First-principles data

Experiment gives unstrained PbTiO3 (P4mm) a volume of 12.62 Å³/atom (298 K, diffraction). Within MACE-MPA-0 (machine-learned potential), lead titanate (R3m) (ε_[0001] = +1%, uniaxial) is found to have a volume of 13.1 Å³/atom. ordered Rb0.5K0.5H (P4/mmm) was studied in DFT (r2SCAN), where its volume equals 25.0 Å³/atom. FePI (Pmn21) (ε_[010] = +1%, uniaxial) was studied in revPBE, where its volume equals 19.3 Å³/atom. BaSrTi2O6 (P4mm) was studied in DFT-PBEsol, where its volume equals 12.3 Å³/atom. Within DFT (r2SCAN), FeCoPd2 (Fm-3m) is found to have a volume of 13.6 Å³/atom. Within rev-vdW-DF2, In2SbBr (P-6m2) is found to have a volume of 40.6 Å³/atom. Within DFT (LDA), GaAlNP (P3m1) (ε_[11-20] = -1.2%, uniaxial) is found to have a volume of 15.0 Å³/atom. LiDyPd4 (F-43m) (-2.25% equibiaxial strain in (001)) was studied in PET-OMat-S (machine-learned potential), where its volume equals 17.6 Å³/atom. NbPCl (R3m) was studied in DFT (LDA), where its volume equals 19.9 Å³/atom. Within DFT-PBE, PtIrSi2 (Pmn21) (-2% equibiaxial strain in (001)) is found to have a volume of 14.6 Å³/atom. Ta2CS (Amm2) (+2.4% equibiaxial strain in (001)) was studied in MACE-MPA-0 (machine-learned potential), where its volume equals 14.6 Å³/atom. Within MACE-MPA-0 (machine-learned potential), ordered Ga0.6Al0.4Sb (R3m) (ε_[11-20] = +3%, uniaxial) is found to have a volume of 30.2 Å³/atom. Within MACE-MPA-0 (machine-learned potential), CrAlB3 (Cm) (-3% equibiaxial strain in (001)) is found to have a volume of 8.6 Å³/atom. Experimentally, BP (F-43m) has a volume of 11.68 Å³/atom (diffraction). Within CHGNet 0.3.0 (machine-learned potential), zinc-blende boron phosphide is found to have a volume of 11.7 Å³/atom. Within PET-MAD-S 1.6 (machine-learned potential), B20 CoSi (P213) (+1.5% biaxial strain in the (111) plane) is found to have a volume of 10.7 Å³/atom. In3Al3N2Sb4 (P3m1) was studied in DFT-PBEsol, where its volume equals 24.7 Å³/atom.